First-principles data

PET-OMAD-S (machine-learned potential) run on trigonal PdTeSe in P3m1 finished: mean atomic volume = 21.3 Å^3/atom
PET-OMAD-S+D3(BJ) (machine-learned potential) run on triclinic YLaO₄ in P1 finished: mean atomic volume = 13.9 Å^3/atom
PET-OMAD-S (machine-learned potential) run on trigonal Hf₂NbTa₃C₆ in P3m1 finished: mean atomic volume = 11.3 Å^3/atom
PET-MAD-S 1.6 (machine-learned potential) run on tetragonal Cu₂Rh₄ZrHf₅ in I4/mmm finished: mean atomic volume = 17.2 Å^3/atom
r2SCAN run on CuInAu2Sn2 in R3m finished: mean atomic volume = 22.2 Å^3/atom
PET-OMat-S (machine-learned potential) run on tetragonal Al₄PAs₂Sb in I-42m, under uniaxial strain of +2% in the [100] direction finished: mean atomic volume = 24.5 Å^3/atom
PBEsol run on Ni2In-type SnMg₂ finished: mean atomic volume = 23.4 Å^3/atom; vs measured: SnMg2 (Fm-3m): volume = 25.73 Å³/atom (diffraction)
r2SCAN run on orthorhombic PdPtYLa in Amm2 finished: mean atomic volume = 23.8 Å^3/atom
PBEsol run on rhombohedral Hf₃N₄ in R-3m finished: mean atomic volume = 11.7 Å^3/atom; vs measured: Hf3N4 (I-43d): volume = 10.75 Å³/atom (diffraction)
HISS run on tetragonal CuNiTe in P4/nmm finished: mean atomic volume = 15.8 Å^3/atom
r2SCAN+SOC run on MgYAlGe2 in P3m1 finished: mean atomic volume = 21.8 Å^3/atom
r2SCAN run on orthorhombic CdMgAs₄ in F222, (1+1) SL finished: mean atomic volume = 24.8 Å^3/atom